formula	space group	functional	worst-case Pourbaix instability ΔG_pbx normalised per nickel atom (pH = 0, E = −0.2 to 0.2 V) [eV]
NiTeSe	P21/c	derived from a Pourbaix diagram (r2SCAN, with tabulated energies of ions and oxides)	0.51
NiSeS	P213	derived from a Pourbaix diagram (r2SCAN, with tabulated energies of ions and oxides)	0.93